DFT results

r²SCAN+D3(BJ) predicts that the (001) surface of Pd3Au8 in C2/m (9.9 Å film) (remark: doubtful: it includes the strain energy of another functional's geometry) has a specific surface energy of 1.90 J/m².

r²SCAN+D3(BJ) gives a sheet of ClI<sub>2</sub>Sc in #12 (1 ML) an E<sub>f</sub> of -1.92 eV per atom.

DFT (PBEsol) predicts that a sheet of I<sub>6</sub>Li<sub>2</sub>Te has a conduction band minimum below the vacuum level of 4.23 eV.

hybrid DFT (HSE06) predicts that a sheet of Cr<sub>2</sub>NbSe<sub>6</sub> has a largest on-site spin moment of 2.902 μB.

PBEsol+DMFT gives a S<sub>O</sub> center in Li<sub>8</sub>NbO<sub>6</sub> in #148 (16.7% S-doped) a maximum dynamically screened moment of a d shell in the paramagnetic state of 0.896 μB and a maximum equal-time d-shell moment of 1.511 μB.

hybrid DFT (HSE06) gives the (001) surface of BiO<sub>4</sub>Sc in #13 (5.3 Å thin film) an average nearest-neighbor distance ⟨d<sub>NN</sub>⟩ of 2.004 Å, a vertical distance between the film's topmost and bottommost nuclei of 4.312 Å and a smallest interatomic separation of 1.975 Å.

DFT (r2SCAN) gives a Na<sub>V</sub> center in orthorhombic CaO<sub>3</sub>V (1 of 8 replaced) (remark: doubtful) an energy of substitution of 2.83 eV.

HISS gives the (001) surface of Co<sub>4</sub>FeNi<sub>8</sub> in #12 (10.1 Å thin film) (remark: doubtful: the cells may be in different spin or electronic states, so their differences needn't come from the stated change) a mean density of states in a window of roughly ±0.2 eV centred on E<sub>F</sub> of 0.238 states/eV per atom, a spin polarization near E<sub>F</sub> of -17.69 % and a largest on-site spin moment of 3.385 μB.

GAM gives S substituting for P (next to 2 Ga and 2 In) in In3Ga5P2Sb6 in Pmm2 (1 in 4) (remark: doubtful: it includes the strain energy of another functional's geometry) an energy of substitution of -0.30 eV.

HSE12s gives chalcopyrite BCuS<sub>2</sub> a calculated widest band gap in the vicinity of the Fermi level of 2.860 eV and a calculated energy separation between the highest filled and lowest empty states of 2.860 eV. As measured, it has an optical gap of 3.61 eV (at an unstated temperature, by diffuse reflectance, on a powder).

DFT (PBEsol) predicts that Sn substituting for In (14-fold site) in SrCaLa2In4 in R-3m (1 in 16) has an energy of substitution of -0.48 eV.

vdW-DF-cx predicts that a sheet of Nb<sub>2</sub>S<sub>10</sub>Sn<sub>3</sub> in #12 (layer count 2) has an ionisation energy of 5.84 eV.

DFT (PBEsol) predicts that the (100) surface of FeMoNiPt in #119 (7.2 Å thin film) has a work function φ of 4.80 eV.

hybrid DFT (HSE06) gives the (010) surface of Ba2GeO2Te2 in P21/m (12.8 Å film) a calculated band gap of 2.15 eV.

DFT (r2SCAN) predicts that the (100) surface of Mn2Zn5 in C2/c (11.7 Å film) (remark: not the ground state) has an average nearest-neighbor distance ⟨d<sub>NN</sub>⟩ of 2.590 Å, a vertical distance between the film's topmost and bottommost nuclei of 10.75 Å and a smallest interatomic separation of 2.526 Å.

DFT (PBEsol) predicts that InScSe<sub>2</sub> in #160 (remark: without LO-TO splitting) has an ω<sub>max</sub>(Γ) of 273 cm⁻¹.